Computed values

Ba2SrTi3O9 (P3m1), +0.75% biaxial strain in the (001) plane
functional: DFT-PBE
remark: doubtful: the cells may differ in a second way, such as a distortion that only some of them made, so their differences needn't come from the stated change
energy relative to the unstrained cell: 0.731 meV/atom
mean in-plane stress, positive in tension: 1.836 GPa

GeSn2C2 (R3m, No. 160)
functional: rev-vdW-DF2
density of states within about 0.2 eV of the Fermi level: 0.336 states/eV per atom

ordered Si0.75Ge0.25O2 (R-3, No. 148), (0001) biaxial strain, ε = -1.5%
functional: rigid-ion Morse (force field)
energy relative to the unstrained cell: 3.723 meV/atom
mean in-plane stress, positive in tension: -4.872 GPa

ordered CsAuI1.5Cl1.5 (Fmm2, No. 42), +2.4% uniaxial deformation along [001], cell otherwise fixed
functional: HSE06@PBE
calculated smallest direct gap: 1.050 eV

GaAlNP (P3m1), +1.6% biaxial strain in the (0001) plane, other dimensions held
functional: DFT-PBE
lowest optical phonon at the zone centre (negative if imaginary): 77.53 cm⁻¹

PbCaTa2O6 (P4/mmm, No. 123), P = 8 GPa
functional: optB88-vdW
density of states within about 0.2 eV of the Fermi level: 0.374 states/eV per atom

Ta2NbN3 (Imm2)
functional: PET-OMat-S (machine-learned potential)
volume: 11 Å³ per atom

marcasite FeS2 (Pnnm, No. 58)
functional: DFT-PBE
volume: 14 Å³ per atom
expt.: volume = 13.61 Å³/atom (diffraction)

GeTe (P63/mmc, No. 194), using the SnTe cell parameters
functional: GLLB-SC
mean electron mass: 0.15 electron masses

spinel CdCr2Se4, under uniaxial strain of +1% in the [111] direction
functional: DFT-PBE
lattice constant a: 10.88 Å
density: 5.487 g/cm³
mean distance to the nearest neighbour: 2.573 Å
shortest distance from Se to its first shell of neighbours: 2.557 Å
longest distance from Se to its first shell of neighbours: 2.658 Å
mean transverse strain: -0.284 %
expt.: unstrained CdCr2Se4 (spinel, Fd-3m): a = 10.721 Å, density = 5.675 g/cm³ (298 K)

Ga5C3N (P63mc)
functional: DFT-PBEsol
volume: 12 Å³ per atom

HfTi2C3 (C2/m, No. 12), +2% uniaxial deformation along [100], cell otherwise fixed
functional: DFT-PBE
energy relative to the unstrained cell: 5.539 meV/atom
uniaxial stress, positive in tension: 8.947 GPa

GaInO3 (C2/m, No. 12), P = 6 GPa
functional: HSE06@PBE
calculated band gap: 3.2 eV
expt.: GaInO3 (β-Ga2O3 type, C2/m) at ambient pressure: band gap = 3.3 eV (approximate)

rock-salt NaF (Fm-3m, No. 225)
functional: hybrid DFT (HSE06)
calculated smallest direct gap: 8.501 eV
expt.: band gap = 11.6 eV (NaCl structure)

ScAl2N3 (P3m1, No. 156)
functional: WC
calculated smallest direct gap: 2.998 eV

AuAgSb3 (C2, No. 5)
functional: MACE-MPA-0 (machine-learned potential)
bulk modulus: 60 GPa

rutile HfO2, under uniaxial strain of +1.2% in the [100] direction
functional: WC
calculated smallest direct gap: 3.924 eV
expt.: unstrained HfO2 (monoclinic, P21/c): smallest direct gap = 5.61 eV (powder, 300 K, diffuse reflectance)

Na (Im-3m, No. 229)
functional: revPBE
density of states within about 0.2 eV of the Fermi level: 0.458 states/eV per atom
mean Fermi velocity: 10.69 10⁵ m/s

HfVO4 (I41md)
functional: DFT (r2SCAN)
calculated band gap: 0.0 eV

ordered Si0.5Sn0.5 (P63mc, No. 186)
functional: GFN1-xTB (tight binding)
energy relative to the Cm structure: 490.6 meV/atom

ordered PbHf0.5Ti0.5O3 (P4mm, No. 99)
functional: SevenNet-0 (machine-learned potential)
bulk modulus: 100 GPa

rock-salt ScBi (Fm-3m, No. 225), under uniaxial strain of +0.5% in the [111] direction
functional: DFT-PBEsol
volume: 26 Å³ per atom

ordered KCd0.5Zn0.5P (P-6m2, No. 187)
functional: PET-MAD-S 1.6 (machine-learned potential)
remark: without LO-TO splitting
top optical phonon: 322 cm⁻¹

cubic perovskite PbTiO3, Pmmm prior to relaxation
functional: DFT-PBEsol
calculated band gap: 1.6 eV